formula  symmetry  system  experimental value  method  remark  result
ScAuGe  P63mc  -  volume = 18.34 Å³/atom (diffraction)  PBEsol  -  average volume per atom 18.3 Å³ per atom
fcc Al  -  substitutional Sn dopant (Sn_Al), 1/27 substitution  -  PBEsol  -  N(E) within ~0.4 eV of EF 0.447 states/eV per atom
CoNi (11-20) surface  R-3m  7.3 Å slab  -  PBEsol  -  magnetic moment per atom 1.23 μB per atom
Hf4TeS3O20  Pm  -  -  LDA  doubtful  harmonic average of the effective mass of holes over crystal directions 1.754 m0
α-MgCl2  -  free-standing 2D crystal, 4 ML  -  PBE+D3(BJ)  -  ionization potential (IP) 8.05 eV
Sc2CO (10-10) surface  R-3m  4.6 Å slab  -  LDA  -  E_vac − EF 4.01 eV
YN  P63/mmc  neutral N vacancy (V_N), N-rich case, periodic cell with 48 atoms  -  r2SCAN+D3(BJ)-ATM  -  formation energy 4.25 eV
ordered SrZr0.5Ti0.5O3  Fm-3m  -  -  LDA+U  -  G_VRH 106.8 GPa; E_VRH 269.3 GPa; Poisson's ratio (Hill) 0.261; polycrystalline P-wave velocity 7.810 km/s; transverse wave speed cT in a polycrystalline solid 4.444 km/s; θD from elastic constants 632.0 K
HfPdBi  I4mm  -  -  PET-OMat-S (machine-learned potential)  -  elastic stiffness coefficient c44 21.62 GPa; Poisson's ratio (Hill) 0.395; polycrystalline P-wave velocity 3.019 km/s; transverse wave speed cT in a polycrystalline solid 1.260 km/s; θD from elastic constants 151.2 K
TiCrO4 (010) surface  Cmmm  6.5 Å slab  -  PET-OMat-S (machine-learned potential)  -  surface formation energy 0.41 J m⁻²
InAlN2  I-42d  neutral Al-on-In antisite, 32-atom cell, from the pure elements  -  rev-vdW-DF2  doubtful: it includes the strain energy of another functional's geometry  formation energy -2.89 eV
Ruddlesden-Popper Ba2PbO4 (001) surface  -  20.1 Å slab  -  HSE06@PBE  -  E_vac − E_CBM 2.82 eV
K4PbO4  P-1  -  volume = 20.79 Å³/atom (diffraction)  MACE-MPA-0 (machine-learned potential)  -  average volume per atom 22.0 Å³ per atom
Bi2Te3  R-3m  sheet, 1 layer  Bi2Te3 (R-3m): electron affinity = 5.2 eV  HSE06  -  E_vac − E_CBM 4.22 eV
Ti3Se2O4  C2  neutral O self-interstitial (O_i), 27-atom supercell, referenced to the pure elements  -  revPBE  doubtful: it includes the strain energy of another functional's geometry  formation energy -2.70 eV
metacinnabar (HgS)  -  (110) slab, 12.5 Å slab  HgS (phase not stated): ionisation energy = 5.9 eV (photoelectric threshold)  PBEsol+D3(BJ)  -  ionization potential (IP) 5.64 eV